Computed values

## titanium platinum cobalt silicide (TiPt2CoSi4) (space group No. 6)
DFT (PBE) results
mean atomic volume: 14.6 Å3/atom

## rubidium tungsten oxide (RbW2O6) (space group No. 225), ε_biax = -3% in the (001) plane
DFT (PBEsol) results
calculated band gap Eg: 0.00 eV

## hafnium zirconium nitride (HfZrN2) (space group No. 59), ε_biax = -2% in the (001) plane
SevenNet-0 (machine-learned potential) results
strain-induced change in total energy: 13.56 meV atom⁻¹
direction-averaged in-plane stress σip (positive for tension): -9.280 GPa

## LiIn3O2 (space group R-3m)
DFT-LDA results
calculated band gap Eg: 0.00 eV

## intermetallic MnNiInSn (space group No. 216)
DFT (PBE) results
net magnetization: 0.99 Bohr magnetons per atom

## SbNbAs2Cl2 (space group No. 156)
DFT-LDA results
remark: doubtful: it includes the strain energy of another functional's geometry
formation energy: -0.49 eV atom⁻¹

## titanium tin oxide (Ti2Sn3O10) (space group No. 136)
DFT (PBEsol) results
harmonic average of the effective mass of holes over crystal directions: 1.617 m_e

## tin hafnium sulfide (Sn2HfS6) (space group No. 164), -3% (0001) biaxial strain, out-of-plane dimension fixed
GLLB-SC results
harmonic average of the effective mass of holes over crystal directions: 0.431 m_e

## wurtzite cadmium oxide (space group No. 186)
PET-OMat-S (machine-learned potential) results
remark: without LO-TO splitting
highest-frequency Γ mode without LO–TO splitting: 428 cm^-1
expt.: CdO (rocksalt, Fm-3m): highest zone-centre phonon = 262 cm⁻¹ (infrared measurements)

## β-SnSe (space group Cmcm), -2% uniaxial strain along [100]
DFT-LDA results
strain-induced change in total energy: 2.212 meV atom⁻¹
tension-positive uniaxial stress: -1.386 GPa

## Mg2SnO4 (magnesium orthostannate) (space group No. 55)
DFT (PBE) results
density ρ: 4.768 g/cm³
average nearest-neighbor distance ⟨dNN⟩: 2.052 Å
length of lattice vector a: 5.214 Å
b lattice parameter: 9.939 Å
c lattice constant: 3.109 Å
minimum distance from Sn to any other atom: 2.089 Å
expt.: Mg2SnO4 (Fd-3m): density = 4.74 g/cm³

## intermetallic MgY4ScRh2 (space group No. 166)
optB88-vdW results
density of states within about 0.2 eV of the Fermi energy: 0.916 states/eV per atom